First-principles data

La2SH4 (space group R-3m) by PBEsol -> elastic modulus C13 36.21 GPa, elastic modulus C33 137.0 GPa, elastic modulus C44 33.08 GPa, νH 0.255, polycrystalline longitudinal sound velocity 5.146 km s⁻¹, transverse sound velocity vt of the polycrystalline aggregate 2.951 km s⁻¹
YTaO4 (space group I-4m2), on the lattice of ScTaO4 by DD-r2SCANH -> calculated direct gap Eg,dir 5.698 eV; vs experimental value: unstrained YTaO4 (C2/c): band gap 5.0 eV (transmittance)
Cd2Pb2ZnSe5 (space group R3m) by optB86b-vdW -> effective mass of electrons 0.56 m0
B1 InP, [111] axis strained uniaxially by -2.25% by r2SCAN-L -> calculated Eg 0.00 eV; vs experimental value: InP (phase not stated): band gap 1.35 eV (direct, unstrained)
Zn2AlGaP2O2 (space group Pc) by r²SCAN -> static εr 12.0
AlO (space group Imm2) by SG4 -> lowest zone-center optical phonon frequency (negative if imaginary) 162.3 cm⁻¹
Zr4CO (space group P2/m) by HSE06 (remark: without LO-TO splitting) -> highest phonon wavenumber at q = 0 (without LO–TO splitting) 597 cm⁻¹
FeNiP (space group P-62m) by LDA -> magnetization M 0.40 μ_B/atom
LiVS3 (space group Cm) by HSE06 -> calculated direct gap Eg,dir 2.098 eV
RbKLiAs (space group P21/m) by r²SCAN (remark: doubtful) -> static εr 11.4
TiPdSn (space group P63/mmc) by r²SCAN -> density 8.646 g/cm^3, average nearest-neighbour interatomic distance 2.725 Å, unit-cell parameter a 4.582 Å, unit-cell parameter c 5.768 Å, mean Sn-site bond distance (CN = 11) 2.889 Å
Ta2VC (space group P63/mmc), lattice parameters set to Ta2AlC values by HSE06 -> calculated Eg 0.00 eV
In2Ga2PAs3 (space group P3m1) by r²SCAN -> calculated direct gap Eg,dir 0.168 eV
CdBe2STe2 (space group C222) by HSE06 (remark: without LO-TO splitting) -> highest phonon wavenumber at q = 0 (without LO–TO splitting) 491 cm⁻¹
BaAgSn (space group Imm2) by r2SCAN+SOC -> electronic density of states near the Fermi level (within about 0.2 eV) 0.280 states/eV per atom
Pt2ZnAl (space group P4/mmm) by SevenNet-0 (machine-learned potential) -> polycrystalline shear modulus in the Voigt-Reuss-Hill approximation 19.22 GPa, Hill-averaged Young's modulus 55.65 GPa, highest phonon frequency at q = 0 for the cell used in the calculation 286.5 cm⁻¹, νH 0.447, polycrystalline longitudinal sound velocity 3.844 km s⁻¹, transverse sound velocity vt of the polycrystalline aggregate 1.186 km s⁻¹
Zr3PdAu5Al3 (space group Imm2) by PBEsol (remark: without LO-TO splitting) -> highest phonon wavenumber at q = 0 (without LO–TO splitting) 245 cm⁻¹
Co3AsTe4 (space group I-42m) by r²SCAN (remark: doubtful: the run may have ended in a false, metastable or unconverged electronic or spin state) -> volume per atom 27.6 Å3/atom
YScSi2 (space group Amm2), lattice parameters set to YScGe2 values by SevenNet-0 (machine-learned potential) (remark: without LO-TO splitting) -> highest phonon wavenumber at q = 0 (without LO–TO splitting) 308 cm⁻¹
Na2HgBr3Cl (space group Cm) by r²SCAN (remark: without LO-TO splitting) -> highest phonon wavenumber at q = 0 (without LO–TO splitting) 260 cm⁻¹
Ta3CN2 (space group Cm) by PET-OMAD-S (machine-learned potential) -> volume per atom 10.8 Å3/atom
Ru3Zn (space group Pmmm) by HISS -> lowest zone-center optical phonon frequency (negative if imaginary) 119.8 cm⁻¹
LaCo2B2 (space group I4/mmm), at 6 GPa by r2SCAN+SOC -> volume per atom 12.7 Å3/atom
Hf2ZrTiS4Se4 (space group C2/m) by r2SCAN+D3(BJ) -> density 5.621 g/cm^3, average nearest-neighbour interatomic distance 2.532 Å, unit-cell parameter a 12.05 Å, length of lattice vector b 7.296 Å, unit-cell parameter c 8.638 Å, β (conventional cell) 133.0 degrees
AgCuPbSiTe4 (space group I-4) by LDA -> volume per atom 29.9 Å3/atom
HfPd (space group Cmcm) by PBEsol -> calculated Eg 0.00 eV
ordered GeS1.75Te0.25 (space group R3m) by M11-L -> electronic density of states near the Fermi level (within about 0.4 eV) 0.300 states/eV per atom
ordered Hf0.75Ti0.25O2 (space group I-42m) by PET-OMAD-S (machine-learned potential) (remark: without LO-TO splitting) -> highest phonon wavenumber at q = 0 (without LO–TO splitting) 733 cm⁻¹
Sb3AlNAs3 (space group Cm), -1.5% biaxial strain in the (001) plane by r²SCAN (remark: doubtful: it relaxed to a cell whose proportions differ from the given one's by over 8%) -> strain energy 2.596 meV/atom, average in-plane normal stress (+ tensile, − compressive) -1.074 GPa
CsKPt3Se4 (space group Fmm2) by WC -> ΔEf -0.66 eV per atom
Nb3Cu2 (space group I4/mmm) by SevenNet-0 (machine-learned potential) (remark: doubtful: it relaxed to a cell whose proportions differ from the given one's by over 8%) -> volume per atom 16.0 Å3/atom
ZrPtZn2 (space group Cmcm) by SOGGA -> ΔEf -0.63 eV per atom